{"compound": "Se10Sn4Ta", "space_group": "No. 164", "method": "rev-vdW-DF2", "DOS near EF (about ±0.4 eV) [states/eV per atom]": 0.206}
{"compound": "Y2ScAu", "space_group": "Imm2", "system": "(100) surface, 3.6 Å film", "method": "SCAN+rVV10", "work function φ [eV]": 3.1}
{"compound": "AlPt5", "space_group": "No. 123", "method": "r²SCAN+SOC", "remark": "doubtful: it includes the strain energy of another functional's geometry", "formation energy [eV atom⁻¹]": -0.4}
{"compound": "Br4CsGa", "space_group": "No. 62", "system": "neutral vacancy on the Br sublattice (site 1 of 3), supercell size: 24 atoms", "method": "DD-RSH-CAM", "calculated energy separation between the highest filled and lowest empty states [eV]": 3.328, "net spin magnetic moment per cell [μB]": 1, "maximum local spin moment [μB]": 0.351}
{"compound": "(100)-oriented CeGe2Rh2 surface", "space_group": "No. 139", "system": "4.1-Å-thick slab", "method": "LDA+SOC", "remark": "doubtful: it includes the strain energy of another functional's geometry", "surface energy σ [J/m^2]": 1.7}
{"compound": "Pd5V", "space_group": "No. 65", "method": "MEAM (force field)", "Voigt–Reuss–Hill shear modulus [GPa]": 59.62, "Young's modulus (Voigt–Reuss–Hill average) [GPa]": 163.6, "νH": 0.372, "aggregate compressional wave velocity VP [km s⁻¹]": 5.136, "shear sound speed (polycrystalline) [km s⁻¹]": 2.320, "Debye temperature ΘD from the average sound velocity [K]": 318.9}
{"compound": "Mo2SSeTe2", "space_group": "Cm", "system": "sheet, 4 layers", "method": "rVV10", "remark": "doubtful", "IP [eV]": 5.1}
{"compound": "BaCuPS4", "space_group": "No. 82", "system": "Cu-site Co, 1/4 substitution", "method": "DFT (PBEsol)", "net spin magnetic moment per cell [μB]": 2, "maximum local spin moment [μB]": 1.509}
{"compound": "AsHg14Te15Zn2", "space_group": "No. 8", "method": "DFT-LDA", "calculated energy separation between the highest filled and lowest empty states [eV]": 0.000}
{"compound": "Hf3S8Sn", "space_group": "No. 10", "method": "HSE06+D3(BJ)", "calculated widest band gap in the vicinity of the Fermi level [eV]": 1.145, "calculated energy separation between the highest filled and lowest empty states [eV]": 1.145}
{"compound": "Al8NiZr2", "space_group": "No. 123", "system": "neutral Zr self-interstitial, relative to the pure elements, supercell of 44 atoms", "method": "r²SCAN+rVV10", "ΔEf [eV]": -0.1}
{"compound": "(11-20)-oriented AsLaPt surface", "space_group": "No. 187", "system": "10.8-Å-thick slab", "method": "PET-OMat-S (machine-learned potential)", "surface energy σ [J/m^2]": 1.1}
{"compound": "CuNdSi", "space_group": "No. 194", "experiment": "volume 20.01 Å³/atom (diffraction)", "method": "PBEsol+U+D3(BJ)", "atomic volume [A^3/atom]": 19}
{"compound": "(101)-oriented TiZnZr4 surface", "space_group": "No. 123", "system": "12.0-Å-thick slab", "method": "GAM", "remark": "doubtful: it includes the strain energy of another functional's geometry", "surface energy σ [J/m^2]": 2.2}
{"compound": "AlGaO3", "space_group": "No. 8", "system": "Ga-site Pb (site 2 of 3), 1/9 substitution", "method": "DFT (PBEsol)", "net spin magnetic moment per cell [μB]": 0.926, "maximum local spin moment [μB]": 0.185}
{"compound": "Al2CoRu2", "space_group": "No. 139", "method": "PET-OMat-S (machine-learned potential)", "lowest Γ-point phonon frequency excluding acoustic modes (imaginary reported as negative) [1/cm]": 143.7}
{"compound": "scheelite-type CaMoO4", "space_group": "I41/a", "system": "(001) surface, 11.3 Å film", "method": "DFT (PBEsol)", "surface energy σ [J/m^2]": 0.5}
{"compound": "(001)-oriented IrO4Ta surface", "space_group": "No. 12", "system": "12.7-Å-thick slab", "method": "r²SCAN+D3(BJ)-ATM", "IP [eV]": 4.4}
{"compound": "La6NO5", "space_group": "No. 12", "system": "neutral vacancy on the O sublattice (site 1 of 3), relative to the pure elements, supercell of 36 atoms", "method": "DFT (PBEsol)", "ΔEf [eV]": 6.7}
{"compound": "BaGa2Si2", "space_group": "Cmcm", "system": "(100) surface, 4.3 Å film", "method": "HSE06 hybrid DFT", "calculated VBM–CBM gap [eV]": 0.0}
{"compound": "hexagonal BaTiO3", "space_group": "P63/mmc", "system": "Hf substituting for Ti (site 1 of 2), 1 in 6", "experiment": "BaTiO3 (P4mm): band gap 3.3 eV (n-type)", "method": "HISS", "calculated widest band gap in the vicinity of the Fermi level [eV]": 4.172, "calculated energy separation between the highest filled and lowest empty states [eV]": 4.172}
{"compound": "ordered AgTa0.75Nb0.25O3", "space_group": "No. 229", "method": "MS1", "CBM effective mass [mₑ]": 0.42}
{"compound": "(100)-oriented GeO2 surface", "space_group": "No. 62", "system": "7.2-Å-thick slab", "method": "DFT-LDA", "conduction band minimum below the vacuum level [eV]": 4.6}
{"compound": "TaCu", "space_group": "P4/nmm", "system": "(101) surface, 10.4 Å film", "method": "r²SCAN+SOC", "calculated VBM–CBM gap [eV]": 0.0}